A substitutional Cu impurity at the Co site (site 1 of 2) in orthorhombic dicobalt silicide (1 out of 16) was studied in r²SCAN, where its lattice constant a equals 4.872 Å, its lattice constant b equals 3.703 Å, its lattice constant c equals 6.999 Å, its mean distance from the doped site to its 13 nearest neighbours equals 2.531 Å and its change in volume per atom equals 0.827 %. In experiments on bulk Ga5PAs4 (alloy, F-43m), the band gap is 1.62 eV (300 K). A (11-20) slab of rhombohedral Ga5PAs4 [R3m, no. 160] (6.0 Å thick film) was studied in WC, where its theoretical smallest direct gap equals 0.505 eV. Experiment gives Bi2O2Se (I4/mmm) a formation enthalpy of -437.7 kJ/mol, or -0.9072 eV/atom (298 K, temperature dependence of measured decomposition pressure). tetragonal bismuth oxyselenide [I4/mmm, no. 139] was studied in GGA-PBE (remark: doubtful: it includes the strain energy of another functional's geometry), where its energy of formation equals -0.9 eV/atom. Within MACE-MPA-0 (machine-learned potential), orthorhombic HfZrAs4 [Pmn2_1, no. 31] is found to have a bulk modulus of 109 GPa. The (11-20) surface of MnFeTe2 [P-3m1] (6.2 Å film) was studied in GGA-PBE, where its surface energy equals 0.6 J/m2. Within GGA-PBE, cubic Sr4ZrTi3O12 [Im-3m, no. 229] is found to have an energy of formation of -3.2 eV/atom. As measured, LaNbO4 (C2/c) has an optical gap of 4.35 eV (from a fit that allows for excitons, at an unstated temperature, by diffuse reflectance, on a powder). Within HSE06@PBE, tetragonal lanthanum orthoniobate is found to have a theoretical smallest direct gap of 6.299 eV. A two-dimensional structure of monoclinic Sb4SSe2Te3 [Cm, no. 8] (2L) was studied in PET-MAD-S 1.6+D3(BJ) (machine-learned potential), where its cleavage energy equals 0.3 J/m2. Within SCAN, YLuAl2O6 [R32] is found to have a volume of 10 Å³/atom. In the lab, undoped HfO2 (P21/c) shows a band gap of 5.9 eV. Within HSE06, a substitutional Y impurity at the Hf site in monoclinic hafnium(IV) oxide (25% Y-doped) is found to have a theoretical widest gap near the Fermi level of 4.447 eV and a theoretical gap between filled and empty levels of 0.151 eV. Within GGA-PBEsol, a neutral Hf vacancy in a sheet of HfSnS2Se2 (36-atom cell) is found to have a work function of 5.9 eV. Experimentally, FeCoNi (alloy, Fm-3m) has a Poisson's ratio of 0.34 (isotropic average from single-crystal sound velocities). Experimentally, FeCoNi (Fm-3m) has a shear modulus of 60 GPa (polycrystal) and a Young's modulus of 162 GPa (polycrystal). Within MEAM (force field), FeCoNi [C2/m] is found to have a shear modulus (Hill average) of 77.33 GPa, a Young's modulus (Hill average) of 205.5 GPa, a Poisson's ratio (Hill average) of 0.329, a longitudinal speed of sound in a polycrystal of 5.975 km/s, a transverse speed of sound in a polycrystal of 3.019 km/s and an elastic Debye temperature of 448.8 K. Within GGA-PBE, the (001) surface of Y2CdZrO6 [P21/c] (5.8 Å film) is found to have a surface energy of 1.0 J/m2. A sheet of MoSeS was studied in HSE06@PBE (remark: doubtful), where its electron affinity equals 3.8 eV. A neutral O vacancy in spinel Zn2SnO4 [Fd-3m] (28-atom cell, from the pure elements) was studied in GGA-PBEsol, where its defect formation energy equals 2.7 eV. The (100) surface of WCrSi4 [C2/m] (11.5 Å film) was studied in GGA-PBE (remark: doubtful: it includes the strain energy of another functional's geometry), where its surface energy equals 2.4 J/m2. As measured, Ba2ZnWO6 (Fm-3m) has a volume of 13.37 Å³/atom (diffraction). Within MACE-MPA-0 (machine-learned potential), double perovskite barium zinc tungstate is found to have a volume of 14 Å³/atom. A substitutional Al impurity at the Ni site (next to 8 Ni and 4 Si) in tetragonal Ni6GeSi [P4/mmm, no. 123] (4.17% Al-doped) was studied in GGA-PBEsol, where its lattice constant a equals 3.523 Å, its lattice constant c equals 6.940 Å, its mean distance from the doped site to its 12 nearest neighbours equals 2.482 Å and its change in volume per atom equals 1.073 %. A (11-20) slab of rhombohedral In4NP3 [R3m, no. 160] (6.1 Å thick film) was studied in GGA-PBE, where its surface energy equals 0.6 J/m2. Within PW91, Si2CGe [P3m1] (remark: doubtful: it includes the strain energy of another functional's geometry) is found to have an energy of formation of 0.4 eV/atom. In experiments on CuI (F-43m), the ionisation energy is 6 eV (photoemission threshold). A (110) slab of marshite (copper monoiodide) (10.5 Å thick film) was studied in GGA-PBEsol, where its ionization energy equals 4.7 eV. A two-dimensional structure of orthorhombic GeAsSe [Pnna, no. 52] (1-layer) was studied in LDA, where its cleavage energy equals 0.3 J/m2. Within GGA-PBE, a substitutional Si impurity at the Ga site in zinc blende gallium mononitride (1 out of 27) is found to have a substitution energy of -0.2 eV. RhAl3 [P4/mmm] was studied in MACE-MPA-0 (machine-learned potential), where its volume equals 15 Å³/atom.